Simulation summary

At the PW91 level, W₆ReMo [P2/m] (periodic 1/1 multilayer) shows a volume per atom of 16.0 Å³/atom.
According to SevenNet-0+D3(BJ) (machine-learned potential), ordered Al₀.₅Ga₀.₅Sb₀.₂₅As₀.₇₅ [R3m] has a bulk modulus K of 60 GPa.
At the PET-OMAD-S (machine-learned potential) level, ZrMoGe₂Si₂ [Amm2] shows a Debye temperature (elastic) of 469.7 K.
At the DFT (LDA) level, Fe₂CoNi₂ [Cm] shows a DOS within ~0.4 eV of EF of 1.134 states/eV per atom, a spin polarization P close to the Fermi level of -47.82 % and a largest local spin magnetic moment μ_spin of 2.574 μ_B.
According to PBEsol+D3, a 2D sheet of CdCl₂ (two monolayers in the same orientation, chlorine above cadmium) has an E_vac − E_VBM of 8.04 eV.
According to PBE+D3(BJ), TaSeS [R3m] (periodic 2/2 multilayer) has a crystallographic density Dx of 8.162 g/cm3, an average nearest-neighbor distance ⟨dNN⟩ of 2.509 Å, a lattice constant a of 3.379 Å, a unit cell dimension c of 36.05 Å, an average nearest-neighbor distance around S (CN = 3) of 2.467 Å and an average nearest-neighbor distance around Se (CN = 3) of 2.593 Å.
According to MACE-MPA-0 (machine-learned potential), Fe2Pt4CuNi [Pmma] (2 + 2 superlattice) has a G_VRH of 84.14 GPa, a VRH Young's modulus of 223.3 GPa, an isotropic Poisson ratio (VRH) of 0.327, a vL (polycrystal) of 4.645 km/s, an isotropic aggregate VS of 2.354 km/s and a Debye temperature (elastic) of 327.0 K.
At the HSE06@PBE level, CdZnSeS [P3m1] shows a theoretical energy band gap of 1.57 eV. Experiment gives Cd0.5Zn0.5S0.5Se0.5 (wurtzite, P63mc) a band gap of 2.43 eV (film, 300 K, optical transmission).